compound & space group & case & theory & remark & result & measured \\
\hline
ordered Cd0.25Mg0.75Se0.25Te0.75 & P4/mmm & - & LDA & - & calculated bandgap 0.00 eV & - \\
Ta2Nb2MoC5 & R-3m & +2% biaxial strain in the (0001) plane & PBE & - & DOS within ~0.2 eV of EF 0.437 states/eV per atom; elastic strain energy 15.47 meV/atom; mean in-plane stress (negative in compression) 10.87 GPa & - \\
IrS2 & P-3m1 & - & PBE+D3(BJ) & - & bulk elastic modulus 80 GPa & - \\
Mg2In3As3 & P4mm & - & LDA & - & volume 21.4 A^3/atom & - \\
ordered CsSnCl1.5Br1.5 & P-4m2 & - & HSE06 & - & calculated direct band gap 1.490 eV & CsSnCl1.5Br1.5 (alloy, Pm-3m): band gap = 2.26 eV (diffuse reflectance) \\
CoPd2Ni & P3m1 & - & LDA & - & magnetization M 0.77 μB/atom & - \\
Cr2VWMn4 & R-3m & - & PBEsol & - & DOS within ~0.2 eV of EF 1.314 states/eV per atom & - \\
FeB-type TiSi & Pnma & +1.5% biaxial strain in the (010) plane & PBE & - & DOS within ~0.2 eV of EF 0.328 states/eV per atom & - \\
ScBP2 & Amm2 & under 12 GPa pressure & PBEsol & - & first-shell B bond distance (max.) 1.949 angstrom; ΔV/V -11.99 % & - \\
In2SbBi & P21/m & +0.8% biaxial strain in the (001) plane & PBE & - & calculated bandgap 0.00 eV & - \\
In2BiSbSe3Te3 & - & nanosheet, keeping the BiAs2SbSe3Te3 lattice & LDA & doubtful & electron work function 5.78 eV & - \\
InAu2Sn & F-43m & keeping the AgAu2Sn lattice & LDA (VWN) & - & DOS within ~0.2 eV of EF 0.452 states/eV per atom; mean magnitude of the group velocity on the Fermi surface 11.35 10⁵ m/s & - \\